Calculated properties

When PdRuGe2 (No. 31) (biaxial ε_∥ = +0.75%, (100) plane) is calculated with RPBE, the strain energy E_s is 1.423 meV atom⁻¹ and the mean in-plane stress σ_∥ (positive = tensile) is 1.957 GPa. When In (No. 139) (at 8 gigapascals) is calculated with PET-OMat-S (machine-learned potential), the cell volume per atom is 23.5 Å^3/atom. Experimentally, In (I4/mmm) at ambient pressure has a volume of 26.02 Å³/atom (diffraction). When ZrO2 (No. 60) is calculated with rigid-ion Morse (force field), the lowest zone-centre optic mode frequency (negative when imaginary) is 181.5 cm⁻¹. When alpha-SnO (P4/nmm) (+2.4% uniaxial strain along [001], other dimensions held) is calculated with PBE+D3(BJ), the lowest zone-centre optic mode frequency (negative when imaginary) is 109.4 cm⁻¹. When ZrSiCSn (P3m1) is calculated with PBE, the total DOS at the Fermi energy is 0.575 states/eV per atom. When VGeSi (No. 43) is calculated with MACE-MPA-0 (machine-learned potential) (remark: without LO-TO splitting), the ω_max(Γ) is 355 cm⁻¹. When AgBiPI (R3m) is calculated with r2SCAN+D4, the lowest zone-centre optic mode frequency (negative when imaginary) is 45.16 cm⁻¹. We ran PBE on Zn3Mg3S5Se (No. 156) (uniaxial strain ε = -1.5% along [11-20]) and found that its effective mass of electrons is 0.20 m₀. When LiIn (Fd-3m) is calculated with PBEsol+SOC, the cell volume per atom is 19.4 Å^3/atom. As measured, LiIn (Fd-3m) has a volume of 19.53 Å³/atom (diffraction). We ran PBEsol on Sn2ZrSr3O9 (No. 65) (biaxial ε_∥ = -1%, (010) plane) and found that its distance from Sr to its farthest first-shell neighbor is 2.958 Å and its relative change in the (010) interplanar spacing is 0.724 %. We ran MACE-MPA-0 (machine-learned potential) on NiCuAl2 (P4/mmm) (+2% biaxial strain in the (001) plane) and found that its cell volume per atom is 12.6 Å^3/atom. We ran PBE on Nb3TaSb4 (No. 25) (remark: doubtful) and found that its G_VRH is 51.33 GPa, its VRH-averaged elastic modulus E is 135.9 GPa, its ν_H is 0.324, its v_L (polycrystal) is 4.640 km s⁻¹, its speed of sound (shear waves, polycrystal) is 2.367 km s⁻¹ and its θ_D^el is 284.2 K. When A-La2O3 (biaxial ε_∥ = +0.75%, (0001) plane) is calculated with HSE06@PBE, the calculated minimum direct energy gap is 5.812 eV. Experimentally, La2O3 (C-form, Ia-3) has an optical gap of 5.6 eV (film, onset of strong absorption, UV absorption edge). When Mn4Hf2Si5 (Ibam) is calculated with PBE, the largest atomic spin magnetic moment is 1.870 Bohr magnetons. We ran r2SCAN on Sr2ZrSnO6 (I4/m) (+2.25% biaxial strain in the (001) plane) and found that its effective mass of electrons is 0.52 m₀. When Nb5Ge3 (I4/mcm) (+2% biaxial strain in the (001) plane, other dimensions held) is calculated with PBE, the electronic density of states near the Fermi level (within about 0.4 eV) is 0.474 states/eV per atom, the strain energy E_s is 17.34 meV atom⁻¹ and the mean in-plane stress σ_∥ (positive = tensile) is 7.903 GPa. When Ti2ZrPb3O9 (No. 99) is calculated with PBE (remark: doubtful: it includes the strain energy of another functional's geometry), the formation energy per atom is -2.34 eV per atom. When klockmannite CuSe (P63/mmc) (+0.8% uniaxial strain along [0001]) is calculated with optB88-vdW, the calculated band gap E_g is 0.00 eV. We ran MACE-MPA-0 (machine-learned potential) on Ag3Cu2Au3 (No. 115) and found that its cell volume per atom is 16.6 Å^3/atom. When AlGa3N4 (No. 215) (biaxial ε_∥ = -0.8%, (001) plane) is calculated with PBEsol, the lowest zone-centre optic mode frequency (negative when imaginary) is 189.1 cm⁻¹. We ran SevenNet-0 (machine-learned potential) on Nb4SiCN2 (No. 12) (biaxial ε_∥ = +1.5%, (001) plane) and found that its cell volume per atom is 13.5 Å^3/atom. We ran vdW-DF2 on RbKCa2F6 (Fm-3m) and found that its bulk modulus B is 51 GPa. When ZrHf2C3 (No. 12) is calculated with r2SCAN, the electronic density of states near the Fermi level (within about 0.4 eV) is 0.125 states/eV per atom and the energy relative to the P2/m ordering is -1.382 meV atom⁻¹. We ran PET-MAD-S 1.6 (machine-learned potential) on LaNiBN (P4/nmm) (-1.5% biaxial strain in the (100) plane) and found that its strain energy E_s is 3.701 meV atom⁻¹ and its mean in-plane stress σ_∥ (positive = tensile) is -3.172 GPa. When LiNbO3 (C2/m) (+2% biaxial strain in the (001) plane) is calculated with HSE06@PBE, the calculated minimum direct energy gap is 5.591 eV. Experimentally, unstrained LiNbO3 (R3c) has a smallest direct gap of 3.9 eV (single crystal, 298 K, direct transition). When Lu4PdGe8 (Pmm2) (at 5 GPa) is calculated with PBEsol, the distance from Pd to its farthest first-shell neighbor is 2.492 Å and the relative change in volume ΔV/V_0 is -4.910 %. When BiAgNa2Sb2 (No. 115) is calculated with RPBE, the calculated band gap E_g is 0.00 eV. When Zr2InBiTe2 (P-4m2) is calculated with PBE, the calculated band gap E_g is 0.00 eV. When Sn3Ge5 (No. 6) is calculated with PBEsol, the cell volume per atom is 27.1 Å^3/atom. We ran PBE on MnCo2Ni (Pmma) (+2% uniaxial strain along [010], other dimensions held) and found that its magnetization M is 1.43 μB/atom. We ran r2SCANh on β-Mg3As2 (P-3m1) and found that its calculated band gap E_g is 1.84 eV. In experiments on Mg3As2 (cubic, Ia-3), the band gap is 2.6 eV. When SnSc2CdO6 (No. 164) is calculated with rev-vdW-DF2, the formation energy per atom is -2.48 eV per atom.